Calculated properties

Pb6OTe5 (space group C2/m) (-2.4% (001) biaxial strain) was studied in DFT (PBE), where its energy relative to the unstrained cell equals 5.718 meV/atom and its mean in-plane stress, positive in tension equals -1.241 GPa.

murashkoite (FeP) was studied in MACE-MPA-0 (machine-learned potential), where its volume equals 10.6 Å³ per atom. In experiments on FeP (Pnma), the volume is 11.80 Å³/atom (diffraction).

Within MACE-MPA-0 (machine-learned potential), Na2H6SeSO10 (space group P1) is found to have a volume of 12.0 Å³ per atom.

AuBr (space group Fm-3m) was studied in revPBE+D3(BJ), where its volume equals 22.7 Å³ per atom. In the lab, AuBr (I41/amd) shows a volume of 27.85 Å³/atom (diffraction).

NiZnO2 (space group R-3m) was studied in BLYP, where its largest spin moment on one atom equals 1.527 μB.

LuLaSe3 (space group P21/m) was studied in DFT (PBE), where its lowest optical phonon at the zone centre (negative if imaginary) equals 38.65 cm⁻¹.

Bi2CaO4 (space group Cmcm) was studied in DFT (PBE) (remark: without LO-TO splitting), where its highest zone-center phonon frequency equals 487 cm⁻¹.

Within DFT (r2SCAN), VTaO5 (space group Pmc21) is found to have a volume of 15.3 Å³ per atom. When VTaO5 (Pnma) is measured, the volume is 16.19 Å³/atom (diffraction).

BeIBr (space group Ima2) was studied in PBE+D3(BJ) (remark: without LO-TO splitting), where its highest zone-center phonon frequency equals 547 cm⁻¹.

Within DFT (PBEsol), CdSbBiS (space group P4/nmm) (under an applied pressure of 3 GPa) is found to have a volume of 23.5 Å³ per atom.

Within rVV10, MnPdFe2 (space group P3m1) (+1% (0001) biaxial strain) (remark: not the ground state; doubtful) is found to have a density of states within about 0.2 eV of the Fermi level of 1.237 states/eV per atom, a mean Fermi velocity of 2.540 10⁵ m/s, a spin polarisation near the Fermi level of -19.48 %, a largest spin moment on one atom of 2.605 μB, an energy relative to the unstrained cell of -13.67 meV/atom and a mean in-plane stress, positive in tension of 1.532 GPa.

MgZnAl4O8 (space group F-43m) (+3.6% biaxial strain in the (001) plane) was studied in PET-OMAD-S (machine-learned potential), where its energy relative to the unstrained cell equals 17.88 meV/atom and its mean in-plane stress, positive in tension equals 8.006 GPa.

Within DFT (r2SCAN), Sr2PbSnO6 (space group C2/m) is found to have a computed band gap of 1.20 eV.

NiAgSrAs2 (space group I-4m2) (+1% (001) biaxial strain) was studied in MACE-MPA-0 (machine-learned potential), where its lowest optical phonon at the zone centre (negative if imaginary) equals -41.41 cm⁻¹.

GaAs was studied in MACE-MPA-0+D3(BJ) (machine-learned potential), where its Vickers hardness (empirical estimate) equals 5.544 GPa, its longitudinal speed of sound in a polycrystal equals 4.833 km/s, its transverse speed of sound in a polycrystal equals 2.643 km/s and its elastic Debye temperature equals 309.2 K. As measured, it has a Knoop hardness of 7.5 GPa, a longitudinal speed of sound of 5.09 km/s (298 K), a transverse speed of sound of 3.35 km/s (300 K) and a Debye temperature of 344 K (0 K).

Fe (space group Im-3m) was studied in WC, where its density of states within about 0.2 eV of the Fermi level equals 0.952 states/eV per atom, its mean Fermi velocity equals 4.161 10⁵ m/s, its spin polarisation near the Fermi level equals 44.38 % and its largest spin moment on one atom equals 2.089 μB. In experiments on Fe (Im-3m), the ordered moment is 2.2 μB (bcc, for Fe, 0 K, neutron diffraction).